r2SCAN+SOC predicts that HfTa₂Al₄ (space group I4/mmm) has a formation enthalpy of -0.37 eV per atom.

r2SCAN meta-GGA predicts that potassium diiodoaurate(I) (KAuI₂) (space group C2/m) has a static εr of 5.2.

HSE06 hybrid DFT predicts that Ag₃PSe₄ (space group Pmn2₁) (remark: without LO-TO splitting) has a highest-frequency Γ mode without LO–TO splitting of 434 1/cm.

DFT (PBEsol) predicts that Ba₂ScSnO₆ (space group Fm-3m) has a density of states N(E) averaged over approximately EF ± 0.2 eV of 0.788 states/eV per atom, a Voigt–Reuss–Hill shear modulus of 71.39 GPa, an E_VRH of 182.9 GPa, a c11 of 258.9 GPa, a c12 of 79.15 GPa and a c44 of 61.16 GPa.

DFT (PBEsol) predicts that ordered Ta₀.₅Nb₀.₅Co₂Al₃ (space group I4/mmm) (-1% biaxial strain in the (100) plane) (remark: without LO-TO splitting) has a highest-frequency Γ mode without LO–TO splitting of 404 1/cm.

r2SCAN meta-GGA predicts that RbAuO₂ (space group Cmcm) has a D_calc of 6.029 g/cm3, an average nearest-neighbour interatomic distance of 2.213 Å, a length of lattice vector a of 4.655 Å, a b lattice parameter of 12.30 Å, a unit-cell parameter c of 6.048 Å and an average Rb-site bond length (6 nearest neighbors) of 2.928 Å. In experiments on RbAuO2 (Cmcm), the density is 6.2 g/cm³ (KCuO2 type, X-ray diffraction) and a = 4.56, b = 12.3, c = 5.96 Å (diffraction, on the paper's own axes).

DFT-LDA predicts that Rb2MgZnSTe2 (space group Cm) (on the lattice of K2MgZnSTe2) has a calculated direct gap Eg,dir of 2.006 eV.

r2SCAN meta-GGA gives Cs₂TlInTe₂ (space group Pm) (1 + 1 superlattice) a formation enthalpy of -0.78 eV per atom.

r2SCAN meta-GGA gives La₂HfN (space group Immm) a frequency of the lowest Γ-point optical mode (negative values denote imaginary frequencies) of 97.70 1/cm.

rVV10 gives AlCl2I (space group C2/m) a frequency of the lowest Γ-point optical mode (negative values denote imaginary frequencies) of 36.11 1/cm.

HSE06 hybrid DFT gives CrCu₃Te₂Se₂ (space group Cmm2) a formation enthalpy of -0.24 eV per atom.

r2SCAN+SOC gives MgZrAuAg (space group F-43m) a formation enthalpy of -0.43 eV per atom.

optPBE-vdW gives Fr2K2OCl2 (space group I4/mmm) (remark: without LO-TO splitting) a highest-frequency Γ mode without LO–TO splitting of 266 1/cm.

HSE06 hybrid DFT gives zinc blende beryllium monosulfide (-1% biaxial strain in the (110) plane) a calculated band gap Eg of 3.93 eV. In experiments on unstrained BeS (F-43m), the band gap is 5.5 eV.

MS-B86bl gives LaLu₃N₂Se₂F₂ (space group Cm) (-1% biaxial strain in the (010) plane) a calculated direct gap Eg,dir of 2.222 eV.

HSE06 hybrid DFT gives LaPt₂Ag₃ (space group P6/mmm) a density of states N(E) averaged over approximately EF ± 0.2 eV of 0.275 states/eV per atom.